DFT results

compound & space group & method & remark & volume per atom [A^3/atom] & experimental value \\
\hline
TiMoSi4 & F222 & DFT-r2SCAN & - & 13.7 & - \\
rock-salt calcium telluride & - & DFT-PBEsol & - & 31.2 & volume 31.93 Å³/atom (diffraction) \\
Ga2AlN3 & I-4m2 & DFT-PBEsol & - & 11.1 & - \\
Al₅InAs₆ & P31m & GFN1-xTB (tight binding) & - & 22.3 & - \\
Ga3Al2As4P & Cm & PBE+D3(BJ) & - & 22.5 & - \\
PtSeTe & P3m1 & PET-OMat-S (machine-learned potential) & - & 23.5 & - \\
NiAs-type SnCu & P6₃/mmc & SevenNet-0 (machine-learned potential) & - & 19.4 & volume 19.33 Å³/atom (diffraction) \\
SiGeN₂O & Cc & DFT-PBE & - & 13.2 & - \\
In₃GaAlP₅ & R3m & DFT-PBEsol & - & 23.3 & - \\
rock-salt magnesium selenide & - & DFT-PBEsol & - & 21.0 & - \\
Li₄RhH₄ & I4/m & DFT-PBEsol & - & 8.7 & volume 9.18 Å³/atom (diffraction) \\
Ti₂Ni₂In & P4₂/mnm & DFT-PBEsol & - & 14.5 & - \\
AlIn2Ga3Sb6 & C222 & SevenNet-0 (machine-learned potential) & - & 25.7 & - \\
YIn₃N₄ & R3̄m & DFT-PBEsol & - & 13.0 & - \\
Mn₂ZrSnO₆ & R3 & PET-OMat-S (machine-learned potential) & not the ground state & 12.4 & - \\
NbW₃ & Cmmm & PET-OMat-S (machine-learned potential) & - & 16.6 & - \\